r²SCAN gives Ru2HfGa (Fm-3m) a volume per atom of 15.2 Å3/atom.
r²SCAN+rVV10 gives Tl2GaAlTe4 (I-42m) a volume per atom of 30.8 Å3/atom.
r²SCAN gives CdSnIrO6 (P312) a volume per atom of 12.7 Å3/atom.
r²SCAN predicts that Ba3 O1 Sn1 (Imma) has a volume per atom of 32.8 Å3/atom. As measured, Ba3 O1 Sn1 (Pm-3m) has a volume of 32.34 Å³/atom (diffraction).
r²SCAN predicts that YInAl (P63/mmc) has a volume per atom of 23.0 Å3/atom.
r²SCAN gives Si2 W1 (Fddd) (nonmagnetic calculation) a volume per atom of 13.4 Å3/atom. Experimentally, Si2 W1 (I4/mmm) has a volume of 13.48 Å³/atom (diffraction).
r²SCAN+rVV10 predicts that As2 In1 K2 Rb1 (Ibam) has a volume per atom of 34.6 Å3/atom.
r²SCAN gives Be3 O6 Te1 (R-3) a volume per atom of 11.0 Å3/atom.
r²SCAN gives N3 O1 Y4 (C2/m) a volume per atom of 14.4 Å3/atom.
rev-vdW-DF2 predicts that Au7 Cs3 (P-1) has a volume per atom of 29.9 Å3/atom.
HSE06+D3 gives ZnI (P63/mmc) a volume per atom of 30.9 Å3/atom.
HSE predicts that O3 Pb1 Zr1 (P4/nmm) has a volume per atom of 15.1 Å3/atom. As measured, O3 Pb1 Zr1 (Pbam) has a volume of 14.25 Å³/atom (300 K, diffraction).
r²SCAN predicts that B2 Ru3 Sc1 (P6/mmm) has a volume per atom of 12.6 Å3/atom.
GGA-PBEsol gives TaC (P63/mmc) a volume per atom of 11.2 Å3/atom. Experiment gives TaC (Fm-3m) a volume of 11.04 Å³/atom (diffraction).
r²SCAN gives hexagonal Mn5Si3 (P63/mcm) a volume per atom of 12.7 Å3/atom. In experiments on it, the volume is 12.44 Å³/atom (diffraction).
r²SCAN gives Fe1 Pd3 (R-3m) a volume per atom of 14.4 Å3/atom.
r²SCAN predicts that Ga1 Ir1 W1 (F-43m) has a volume per atom of 17.1 Å3/atom.
r²SCAN predicts that Mg1 Na1 P1 (P63mc) has a volume per atom of 19.6 Å3/atom.
r²SCAN+rVV10 predicts that CuHg2CdGaTe5 (C2221) has a volume per atom of 31.4 Å3/atom.
GGA-PBEsol gives N2 Re1 Ta1 (P-6m2) a volume per atom of 10.3 Å3/atom.
r²SCAN+rVV10 gives Sm2Hg2W3O12(SeO4) (P1) a volume per atom of 15.6 Å3/atom.
r²SCAN predicts that Mg1 Se4 Zn3 (I-42m) has a volume per atom of 23.6 Å3/atom.
r²SCAN gives Au2Be (I4/mmm) a volume per atom of 14.3 Å3/atom.
r²SCAN gives Au1 Ba1 Sc1 Te3 (Cmcm) a volume per atom of 30.7 Å3/atom.
r²SCAN gives Cs2 Fe1 O4 (Pnma) a volume per atom of 21.0 Å3/atom.
r²SCAN gives Ag2 Cd1 Ge1 Te4 (Pc) a volume per atom of 32.3 Å3/atom.
HSE predicts that B2 Ge2 Hg1 O6 (P21/c) has a volume per atom of 20.5 Å3/atom.
r²SCAN+rVV10 gives F4 Nb3 O5 (P1) a volume per atom of 15.3 Å3/atom.
r²SCAN predicts that Se1 Ta2 (C2/m) has a volume per atom of 18.5 Å3/atom. Experiment gives Se1 Ta2 (P4/nmm) a volume of 18.67 Å³/atom (diffraction).
r²SCAN predicts that ZrRhBi (P63mc) has a volume per atom of 21.9 Å3/atom.
r²SCAN predicts that Hg6 Pr1 (P4/mmm) has a volume per atom of 26.1 Å3/atom.
r²SCAN gives Ag1 As2 Ca1 H2 In1 Sr1 (Pmna) a volume per atom of 19.5 Å3/atom.